compound  space group  case  method  remark  result  observed
LaY5O9  Cm  +1.6% biaxial strain in the (001) plane, other dimensions held  GGA-PBE  -  m_e* 1.14 m_e  -
orthorhombic GeSi2O6  C222  +2% uniaxial strain along [001], other dimensions held  r²SCAN  -  calculated VBM–CBM gap 4.8 eV  -
monoclinic Te2SiO6  P21/c  -  DFT-LDA  doubtful  formation energy per atom -1.9 eV per atom  -
monoclinic ordered Ga0.75Al0.25N  Pm  -2.25% biaxial strain in the (001) plane  GGA-PBE  -  m_e* 0.21 m_e  -
ordered Sn0.375Ge0.625S0.5Se0.5  -  2D form, +3% biaxial strain in its plane  HSE  doubtful  valence band maximum below the vacuum level 5.2 eV  -
SbAsN2  -  sheet  revPBE  -  CBM depth below vacuum 2.9 eV  -
trigonal Ga2NAs  P3m1  on the lattice of Ga2NP  WC  -  density of states within about 0.2 eV of the Fermi energy 0.123 states/eV per atom  -
monoclinic zirconium ruthenium platinum silicide (Zr4RuPt3Si4)  Pm  +1% uniaxial strain along [010]  SevenNet-0 (machine-learned potential)  -  energy difference ΔE with respect to the unstrained lattice 0.407 meV atom⁻¹; uniaxial normal stress (compression negative) 0.762 GPa  -
rhombohedral intermetallic Mg2AuCu3  R-3m  -  SevenNet-l3i5 (machine-learned potential)  -  formation energy per atom -0.2 eV per atom  -
rhombohedral zirconium molybdenum nitride (ZrMoN2)  R-3m  +0.75% biaxial strain in the (10-10) plane  PET-OMat-S (machine-learned potential)  -  energy difference ΔE with respect to the unstrained lattice 0.573 meV atom⁻¹; average in-plane stress (tensile positive) 1.276 GPa  -
monoclinic PtVSe2Te2  P2/m  -  PBE+D3(BJ)  -  unit-cell edge length a 5.631 Å; cell length b 3.649 Å; length of lattice vector c 6.547 Å; density 8.138 g/cm^3; average distance from each atom to its closest neighbor 2.579 Å; lattice angle β of the conventional cell 90.46 degrees  -
rhombohedral Li7SbO6  R3  -  MACE-MPA-0 (machine-learned potential)  -  cell volume per atom 10 Å3/atom  volume 9.05 Å³/atom (diffraction)
tetragonal yttrium indium nitride (YInN2)  P4/nmm  +1.5% biaxial strain in the (001) plane, other dimensions held  DFT-LDA  -  calculated minimum direct energy gap 0.719 eV  -
rutile PtO2  P42/mnm  -  GGA-PBE  -  formation energy per atom -0.4 eV per atom  PtO2 (phase not stated): formation enthalpy -133.98 kJ/mol, or -0.46287 eV/atom (298 K)
Sn2SSe  -  sheet  rev-vdW-DF2  -  valence band maximum below the vacuum level 4.6 eV  -
tetragonal scandium yttrium nitride (ScYN2)  P4/mmm  on the lattice of ScInN2  GGA-PBE  -  average distance from each atom to its closest neighbor 2.302 Å; average distance from the Y site to its 6 nearest neighbors 2.311 Å  -
monoclinic cesium rubidium lithium iodide (CsRbLi4I6)  C2/m  -  GGA-PBE  -  m_e* 0.32 m_e  -
orthorhombic ordered Sc0.875In0.125N  Cmmm  -  GGA-PBE  -  cell volume per atom 12 Å3/atom  -
trigonal ZrSi2C3  P3m1  -  DFT-LDA  doubtful  m_e* 0.60 m_e  -
orthorhombic ordered Mg0.25Cd0.5Hg0.25Se  Pmm2  -  GGA-PBE  -  calculated minimum direct energy gap 0.456 eV  -
cubic C (carbon)  Fd-3m  -  PET-OMat-S (machine-learned potential)  -  compression modulus 424 GPa  bulk modulus 445 GPa (diamond, single crystal)
FeCr2CSn  P4/mmm  -  GGA-PBE  -  density of states within about 0.2 eV of the Fermi energy 0.843 states/eV per atom; spin polarization near E_F -38.41 %; largest on-site spin moment 1.366 μ_B  -
trigonal Zn3SSe2  P3m1  +0.5% uniaxial strain along [1-100]  GGA-PBEsol  -  mean transverse normal strain -0.150 %  -
monoclinic tantalum niobium nitride (Ta5NbN3)  Cm  -  r²SCAN  -  density of states within about 0.2 eV of the Fermi energy 0.336 states/eV per atom  -
Al4SbP3  P-43m  +2% uniaxial strain along [001], other dimensions held  GFN1-xTB (tight binding)  without LO-TO splitting  highest optical phonon frequency at Γ 368 cm⁻¹  -
orthorhombic intermetallic NbMo  Cmm2  -  DFT-LDA  -  density of states within about 0.2 eV of the Fermi energy 0.610 states/eV per atom  -
orthorhombic ordered Zr0.5Ti0.5O2  Cmmm  -  GGA-PBEsol  -  unit-cell edge length a 6.632 Å; cell length b 6.699 Å; length of lattice vector c 3.103 Å; density 4.892 g/cm^3; average distance from each atom to its closest neighbor 1.983 Å; smallest first-neighbour distance of zirconium 2.067 Å  Zr0.5Ti0.5O2 (orthorhombic, Pbcn): density 5.06 g/cm³
tetragonal thallium aluminum telluride (TlAlTe2)  I4/mcm  -  r²SCAN  -  cell volume per atom 32 Å3/atom  -
orthorhombic ordered Ba1.5Sr0.5ZrO4  Amm2  -  rSCAN  doubtful: it includes the strain energy of another functional's geometry  formation energy per atom -3.4 eV per atom  -
Ti2HfCN2  Immm  -  GGA-PBE  -  density of states within about 0.2 eV of the Fermi energy 0.336 states/eV per atom  -
tetragonal Hf2N (dihafnium nitride)  P42/mnm  +3% uniaxial strain along [001]  GGA-PBE  -  density of states within about 0.2 eV of the Fermi energy 0.451 states/eV per atom; energy difference ΔE with respect to the unstrained lattice 14.33 meV atom⁻¹; uniaxial normal stress (compression negative) 9.657 GPa  -
orthorhombic CuCaOS  Pmmm  -  revPBE  -  average v_F 5.916 10⁵ m/s  -